{"compound": "MnCo3Ga4", "space_group": "P4/mmm", "system": "+1% uniaxial strain along [001]", "method": "PBEsol+DMFT", "max. long-lived d moment (PM state) [μB]": 2.641, "maximum instantaneous local moment of a d shell [μB]": 3.045}
{"compound": "Al1 Lu1 O8 Ta2", "space_group": "#65", "method": "DFT-PBEsol", "static relative permittivity": 64.1}
{"compound": "brownmillerite barium indium oxide", "system": "under uniaxial strain of -1.2% in the [100] direction", "method": "DFT-r2SCAN", "calculated minimum vertical band gap [eV]": 1.454, "experiment": "Ba2In2O5 (Ima2): optical gap = 2.94 eV (at an unstated temperature, by diffuse reflectance spectroscopy, on a polycrystal)"}
{"compound": "Bi2 Ca1", "space_group": "#63", "method": "DFT (LDA)", "formation energy per atom [eV per atom]": -0.64}
{"compound": "As1 Ge2 Mg2 P3", "space_group": "#5", "method": "PET-OMAD-S (machine-learned potential)", "formation energy per atom [eV per atom]": -0.28}
{"compound": "HgGaAlTeSe3", "space_group": "P1", "method": "DFT-r2SCAN", "average electron effective mass [m₀]": 0.17}
{"compound": "anatase titanium(IV) oxide", "space_group": "#141", "system": "under uniaxial strain of +1.5% in the [110] direction", "method": "DFT-r2SCAN", "remark": "without LO-TO splitting", "highest Γ-point phonon frequency [cm⁻¹]": 633, "experiment": "unstrained TiO2 (anatase, I41/amd): highest zone-centre phonon = 639 cm⁻¹ (powder, Raman)"}
{"compound": "Ag1 Mg4 Rb3 Sb4", "space_group": "#107", "method": "DFT-HSE06", "hole conductivity effective mass (directional harmonic mean) [m₀]": 0.290}
{"compound": "Ba2MnTeO6", "space_group": "Fm-3m", "system": "+0.75% biaxial strain in the (001) plane", "method": "DFT-r2SCAN", "remark": "not the ground state", "largest local spin magnetic moment μ_spin [μB]": 4.339, "ΔE vs. the undeformed cell [meV per atom]": 0.926, "direction-averaged in-plane stress σip (positive for tension) [GPa]": 1.439, "experiment": "unstrained Ba2MnTeO6 (Fm-3m): ordered moment = 4.34 μB (for Mn, 2.1 K, neutron powder diffraction)"}
{"compound": "Ba1 Ga4 O8 Sr1", "space_group": "#216", "method": "LMBJ", "hole conductivity effective mass (directional harmonic mean) [m₀]": 2.696}
{"compound": "Cl1 N2 Sr2", "space_group": "#15", "system": "-1% (001) biaxial strain", "method": "DFT-r2SCAN", "remark": "without LO-TO splitting", "highest Γ-point phonon frequency [cm⁻¹]": 1271}
{"compound": "Ac1 Na1 Se2 Sr2 Te2", "space_group": "#10", "method": "DFT-r2SCAN", "calculated minimum vertical band gap [eV]": 1.761}
{"compound": "Pt1 Zn2 Zr1", "space_group": "#216", "method": "rSCAN", "density of states within about 0.2 eV of the Fermi energy [states/eV per atom]": 0.390, "average band velocity magnitude at EF [10⁵ m/s]": 3.786}
{"compound": "Cd2 Cl6 Mg1", "space_group": "#12", "method": "r²SCAN+D3(BJ)", "lowest Γ-point phonon frequency excluding acoustic modes (imaginary reported as negative) [cm⁻¹]": 39.42}
{"compound": "Ti4Ta4CrMo", "space_group": "P-1", "method": "DFT-PBEsol", "volume [Å³ per atom]": 16.2}
{"compound": "Au1 Cu1 In1", "space_group": "#74", "method": "DFT-PBEsol", "formation energy per atom [eV per atom]": -0.05}
{"compound": "Ni6 Si4 Ti1", "space_group": "#187", "method": "PET-OMat-S (machine-learned potential)", "formation energy per atom [eV per atom]": -0.60}
{"compound": "Pd1 Rh2 Zn3", "space_group": "#123", "system": "+0.5% (100) biaxial strain", "method": "DFT-PBEsol", "remark": "without LO-TO splitting", "highest Γ-point phonon frequency [cm⁻¹]": 230}
{"compound": "H6 Hf1 K2", "space_group": "#189", "method": "DFT-r2SCAN", "remark": "without LO-TO splitting", "highest Γ-point phonon frequency [cm⁻¹]": 1423}
{"compound": "B5 P4 Sb1", "space_group": "#44", "method": "LMBJ", "remark": "doubtful", "average electron effective mass [m₀]": 0.32}
{"compound": "Hg1 Mg1 Se4 Zn2", "space_group": "#115", "system": "-4.5% (001) biaxial strain", "method": "DFT-r2SCAN", "ΔE vs. the undeformed cell [meV per atom]": 21.05, "direction-averaged in-plane stress σip (positive for tension) [GPa]": -3.120}
{"compound": "wurtzite zinc monoxide", "space_group": "#186", "system": "+2.4% (10-10) biaxial strain", "method": "rigid-ion Morse (force field)", "ΔE vs. the undeformed cell [meV per atom]": 6.722, "direction-averaged in-plane stress σip (positive for tension) [GPa]": 3.917}
{"compound": "Co1 Sn1", "space_group": "#11", "system": "with the lattice vectors of AuSn", "method": "DFT-r2SCAN", "net spin moment [μ_B/atom]": 0.89}
{"compound": "Ga1 Ir1 Ti1 Zn1", "space_group": "#216", "method": "DFT-PBEsol", "remark": "without LO-TO splitting", "highest Γ-point phonon frequency [cm⁻¹]": 256}
{"compound": "2H-tungsten(IV) sulfide", "space_group": "#194", "method": "rVV10", "remark": "without LO-TO splitting", "highest Γ-point phonon frequency [cm⁻¹]": 418, "experiment": "highest zone-centre phonon = 438.3 cm⁻¹ (powder, 300 K, infrared reflectance)"}
{"compound": "Au1 Pd2 Sn1", "space_group": "#119", "method": "PET-OMat-S (machine-learned potential)", "formation energy per atom [eV per atom]": -0.36}
{"compound": "Cd1 Hg1 Te4 Zn2", "space_group": "#82", "method": "DFT (LDA)", "remark": "doubtful: it includes the strain energy of another functional's geometry", "formation energy per atom [eV per atom]": -0.31}
{"compound": "La2 P4 Sc1 Zr1", "space_group": "#10", "method": "DFT-PBEsol", "lowest Γ-point phonon frequency excluding acoustic modes (imaginary reported as negative) [cm⁻¹]": 95.79, "λ": 0.213, "electron mean free path at 300 K [nm]": 12.52}
{"compound": "K1 La1 O2", "space_group": "#194", "method": "PBE0", "calculated minimum vertical band gap [eV]": 6.035, "isotropic shear modulus μ (Hill approximation) [GPa]": 33.18, "Young's modulus (Voigt–Reuss–Hill average) [GPa]": 85.95, "elastic constant C11 [GPa]": 166.0, "elastic constant C12 [GPa]": 59.46, "elastic constant C13 [GPa]": 25.66}
{"compound": "Mo1 N1 Ti1", "space_group": "#31", "method": "DFT-PBEsol", "electrical resistivity at 300 K [micro-ohm cm]": 24.8}
{"compound": "copper germanium telluride (Cu2GeTe3)", "space_group": "#8", "method": "DFT-r2SCAN", "a [Å]": 7.316, "b [Å]": 12.65, "c [Å]": 4.294, "ρ [g/cm³]": 6.013, "average nearest-neighbor distance [Å]": 2.565, "average nearest-neighbor distance around Ge (CN = 4) [Å]": 2.664, "experiment": "Cu2GeTe3 (phase not stated): density = 5.95 g/cm³ (300 K)"}
{"compound": "3R β-CuCNS", "space_group": "#160", "system": "under uniaxial strain of -1% in the [11-20] direction", "method": "DFT-HSE06", "calculated minimum vertical band gap [eV]": 3.790, "experiment": "CuCNS (rhombohedral beta-CuCNS, R3m): smallest direct gap = 3.84 eV (film, UV-vis absorption)"}